DFT-LDA predicts that MgLaPd2Ge (space group I-4m2) has a cell volume per atom of 19.3 Å3/atom.

HISS gives rhombohedral AgSbF6 (silver hexafluoroantimonate) (space group R-3) a cell volume per atom of 19.6 Å3/atom. As measured, AgSbF6 (Ia-3) has a volume of 14.93 Å³/atom (diffraction).

DFT-LDA gives Ag2SnPbBr6 (space group Cm) a cell volume per atom of 33.3 Å3/atom.

HISS+SOC predicts that tetragonal AuPd2Zr (space group I4/mmm) (at 20 GPa) has a cell volume per atom of 15.2 Å3/atom.

WC predicts that rhombohedral Ge2PdY (space group R-3m) has a cell volume per atom of 18.8 Å3/atom.

PET-OMAD-S (machine-learned potential) gives Rb2TeO3 (space group P321) a cell volume per atom of 23.0 Å3/atom. In experiments on Rb2TeO3 (C2/m), the volume is 22.73 Å³/atom (diffraction).

r2SCAN+SOC predicts that Au2AgZn (space group P4/mmm) (at 12 GPa) has a cell volume per atom of 15.2 Å3/atom.

hybrid DFT (HSE06) predicts that Na3PS4 (space group Pmn21) has a cell volume per atom of 26.1 Å3/atom. Experimentally, Na3PS4 (P-421c) has a volume of 21.44 Å³/atom (300 K, diffraction).

PET-MAD-S 1.6+D3(BJ) (machine-learned potential) predicts that ScSbO4 (space group P21/c) has a cell volume per atom of 11.7 Å3/atom.

PET-OMat-S (machine-learned potential) gives Hf2W3CN4 (space group P3m1) a cell volume per atom of 11.0 Å3/atom.

r2SCAN+rVV10 gives monoclinic Cu2MgSe2SiTe2 (space group C2) a cell volume per atom of 24.4 Å3/atom.

mBEEF predicts that tetragonal Be2N2Sr (space group I4/mcm) has a cell volume per atom of 12.0 Å3/atom. Experimentally, it has a volume of 11.93 Å³/atom (diffraction).

DFT (r2SCAN) gives tetragonal BrCl3F4Rb2Sc2 (space group I4mm) a cell volume per atom of 23.8 Å3/atom.

PET-OMat-S (machine-learned potential) gives Mg3ZnSTe3 (space group R3m) a cell volume per atom of 30.2 Å3/atom.

DFT (PBEsol) predicts that tetragonal GaSnZn5 (space group P4/mmm) has a cell volume per atom of 17.6 Å3/atom.

HSE12s gives cubic IrTi3 (space group Fm-3m) (remark: doubtful: the cells may be in different spin or electronic states, so their differences needn't come from the stated change) a cell volume per atom of 15.2 Å3/atom. Measurements on IrTi3 (Pm-3n) find a volume of 15.64 Å³/atom (diffraction).

PET-OMAD-S (machine-learned potential) predicts that orthorhombic Br4CsCu2Tl (space group I222) has a cell volume per atom of 33.0 Å3/atom.

DFT (PBEsol) predicts that Sr2TaNbF14 (space group Pm) (-1.5% biaxial strain in the (001) plane) has a cell volume per atom of 12.9 Å3/atom.

r2SCAN+rVV10 gives trigonal ClO6PtRb (space group P312) a cell volume per atom of 14.4 Å3/atom.

r2SCAN+rVV10+SOC gives monoclinic AgAu2Cu2 (space group C2/c) a cell volume per atom of 14.9 Å3/atom.

hybrid DFT (HSE06) predicts that orthorhombic CaSSe2Sn2 (space group Amm2) has a cell volume per atom of 26.1 Å3/atom.

DFT (PBEsol) predicts that orthorhombic Fe3OsRu2Ta3Zn3 (space group Imm2) has a cell volume per atom of 13.6 Å3/atom.

DFT-LDA gives monoclinic As2B3GaPSb (space group Cm) a cell volume per atom of 15.8 Å3/atom.

DFT-LDA predicts that Na2N2Cl (space group C2/m) has a cell volume per atom of 15.5 Å3/atom.

DFT (PBEsol) predicts that tetragonal CdO2Zn (space group P4/mmm) has a cell volume per atom of 11.5 Å3/atom.

DFT (PBEsol) predicts that monoclinic Ni4SbZn (space group C2/m) has a cell volume per atom of 12.3 Å3/atom.

HSE12s predicts that rhombohedral AlNb2V3 (space group R-3m) ((11-20)-plane biaxial strain: -1.2%) has a cell volume per atom of 14.8 Å3/atom.

optB88-vdW predicts that LaAuO3 (space group P21/m) has a cell volume per atom of 16.0 Å3/atom. In experiments on LaAuO3 (Pbcm), the volume is 15.02 Å³/atom (diffraction).

r2SCAN+D3(BJ) gives YInSe3 (space group R3m) a cell volume per atom of 28.6 Å3/atom.

DFT (PBEsol) predicts that Ag2PbO2 (space group C2/c) (+2.4% biaxial strain in the (010) plane) has a cell volume per atom of 17.2 Å3/atom. In the lab, unstrained Ag2PbO2 (C2/c) shows a volume of 17.30 Å³/atom (diffraction).

GFN1-xTB (tight binding) gives rhombohedral GeSi (space group R-3m) a cell volume per atom of 23.0 Å3/atom.

r2SCAN+D3(BJ) predicts that tetragonal AuInO4Ra2 (space group P4/mmm) has a cell volume per atom of 18.9 Å3/atom.